Calculated properties

formula  symmetry  system  method  result  measured
LiFeAlF6  P321  -  DFT (r2SCAN)  largest local spin magnetic moment μ_spin 3.720 μ_B  -
TiPt2SeTe5  P3m1  -  hybrid DFT (HSE06)  largest local spin magnetic moment μ_spin 0.483 μ_B  -
Co2TaNbO8  C2/m  -  DFT (r2SCAN)  largest local spin magnetic moment μ_spin 0.000 μ_B  -
VNbO4  P-421m  on the lattice of TaNbO4  LAK  largest local spin magnetic moment μ_spin 1.792 μ_B  -
Fe5SbO8  C2  -  DFT (r2SCAN)  largest local spin magnetic moment μ_spin 3.820 μ_B  -
FeCl2  -  free-standing 2D crystal  HSE03  largest local spin magnetic moment μ_spin 3.651 μ_B  -
La2NiO4  Fmmm  -  DFT-PBE  largest local spin magnetic moment μ_spin 1.261 μ_B  La2NiO4 (P42/ncm): ordered moment = 1.7 μB (for Ni, roughly)
PdNiAg2  Pmmm  -  RPBE  largest local spin magnetic moment μ_spin 0.458 μ_B  -
MnNiP2S6  C2  -2.4% biaxial strain in the (001) plane  DFT (LDA)  largest local spin magnetic moment μ_spin 3.807 μ_B; strain energy per atom 11.78 meV per atom; direction-averaged in-plane stress σip (positive for tension) -4.695 GPa  -
MnCr2TiO6  R3  -  DFT-PBEsol  largest local spin magnetic moment μ_spin 4.181 μ_B  -
K2Fe2V4O13  C2/m  -  PBE+U  largest local spin magnetic moment μ_spin 4.300 μ_B  -
Rb2K4Ni2O5  P42/mnm  -  DFT (r2SCAN)  largest local spin magnetic moment μ_spin 1.370 μ_B  -